Calculated properties

Compound; Space group; Case; experiment; Functional; Result
HISTl2; P4mm, tetragonal; -; -; HSE06; "computed lowest direct band-gap energy E_dir 2.335 eV; hole effective mass m_h* harmonically averaged over directions 0.433 m_e"
IrSnTe; P2_1/c, monoclinic; -3% biaxial strain in the (001) plane; -; HISS+SOC; "computed lowest direct band-gap energy E_dir 1.223 eV; elastic strain energy 38.82 meV/atom; mean in-plane normal stress in the tension-positive convention -9.789 GPa"
Na2O4RbSb; I-42m, tetragonal; +3% biaxial strain in the (001) plane; -; LDA; computed lowest direct band-gap energy E_dir 2.613 eV
GeS; P3m1, trigonal; +1% biaxial strain in the (0001) plane; unstrained GeS (Pnma): smallest direct gap = 1.6 eV (single crystal, room-temperature absorption); LDA; computed lowest direct band-gap energy E_dir 1.411 eV